Ag3Hf2F14 in P-1 / HSE06 / computed smallest valence-to-conduction band separation at the same k-point: 2.88 eV / bandgap calculated with spin–orbit coupling (SOC): 2.85 eV
antiperovskite Sr3SbN in Pm-3m / HSE06 / computed smallest valence-to-conduction band separation at the same k-point: 0.97 eV; vs observed: band gap = 1.15 eV (powder, diffuse reflectance)
Cs3Co2F9 in C2/c / HSE06 / computed smallest valence-to-conduction band separation at the same k-point: 4.11 eV / ρ: 4.14 g cm⁻³ / E_hull (compound itself excluded from the hull): -6 meV per atom
SbPO2F6 in P-1 / HSE06 / computed smallest valence-to-conduction band separation at the same k-point: 6.95 eV
GaAl2N3 in Cmc21 / r²SCAN / computed smallest valence-to-conduction band separation at the same k-point: 3.99 eV; vs observed: GaAl2N3 (alloy, P63mc): band gap = 4.87 eV (film, optical transmittance and reflectance)
Li2HgSiO4 in I-42m / HSE06 / computed smallest valence-to-conduction band separation at the same k-point: 3.76 eV
SrV4O9 in P4/n / HSE06 / computed smallest valence-to-conduction band separation at the same k-point: 4.02 eV / ρ: 3.80 g cm⁻³ / E_hull (compound itself excluded from the hull): -2 meV per atom
Rb2TeS4 in C2 / HSE06 / computed smallest valence-to-conduction band separation at the same k-point: 2.34 eV